Calculated properties

Formula	Space group	Theory	V/N [Å³ per atom]	observed
samarium(III) phosphate	P21/c	revPBE	12.6	volume = 11.85 Å³/atom (diffraction)